Calculated properties

Nb$_{3}$Mn$_{5}$Co$_{3}$Al [P3m1] by PET-OMat-S (machine-learned potential) (remark: without LO-TO splitting) -> top zone-centre optical mode 351 cm^-1
L10 NiFe [P4/mmm], +1.12% shear strain between [001] and [100] by SCAN+rVV10 -> magnetic moment per atom 1.74 μB per atom; vs observed: unstrained Fe0.5Ni0.5 (alloy, Fm-3m): saturation moment per atom 1.65 μB (magnetisation)
Ba$_{2}$SnP$_{2}$ [Immm] by DFT-r2SCAN -> ΔE$_{f}$ -0.91 eV per atom
W$_{2}$ReSSe$_{5}$ [Cm], (001)-plane biaxial strain: +1.5% by r2SCAN+D3(BJ) -> average DOS within approximately ±0.2 eV of the Fermi level 0.482 states/eV per atom, strain energy per atom 4.718 meV/atom, mean biaxial stress (tension positive) 2.572 GPa
MnRuFeAl [F-43m] by DFT-r2SCAN (remark: not the ground state) -> average DOS within approximately ±0.2 eV of the Fermi level 1.456 states/eV per atom, avg. Fermi velocity v$_{F}$ 1.392 10⁵ m/s, spin polarisation near the Fermi level -42.21 %, largest local magnetic moment (spin contribution) 3.192 μB
Hf$_{2}$ZrTiO$_{8}$ [P$\bar{4}$2m], (001)-plane biaxial strain: +1% by DFT-PBEsol -> low-frequency dielectric constant 31.4
Y$_{2}$ScAlO$_{6}$ [R$\bar{3}$], ε_[0001] = +1.6%, uniaxial by DFT-PBEsol -> frequency of the lowest Γ-point optical mode (negative values denote imaginary frequencies) 119.2 cm^-1, one-third of the trace of the high-frequency dielectric tensor 4.478, polarization-averaged long-wavelength refractive index 2.116, Δn (n$_{e}$ − n$_{o}$) -0.130
Ca$_{2}$InSbO$_{6}$ [R3] by PBEsol+D3(BJ) -> CBM effective mass 0.43 m0